{"compound": "RbVCl₃", "space_group": "P6₃/mmc", "method": "DFT (LDA)", "maximum local spin moment [μ_B]": 2.049, "expt.": "ordered moment = 2.31 μB (for V, extrapolated to 0 K, by neutron scattering)"}
{"compound": "manganese chloride", "space_group": "C2/m", "method": "DFT (r2SCAN)", "maximum local spin moment [μ_B]": 4.466}
{"compound": "LaMn2NbO6", "space_group": "Pc", "method": "DFT (r2SCAN)", "maximum local spin moment [μ_B]": 4.550}
{"compound": "α-MnS", "space_group": "Fm-3m", "method": "DFT (PBE)", "remark": "not the ground state", "maximum local spin moment [μ_B]": 4.130, "transverse elastic wave velocity in the polycrystal [km/s]": 3.054, "Debye temperature ΘD from the average sound velocity [K]": 392.2, "expt.": "ordered moment = 5 μB (α, for Mn, low temperature, neutron diffraction), Debye temperature = 419 K (NaCl type, from elastic constants)"}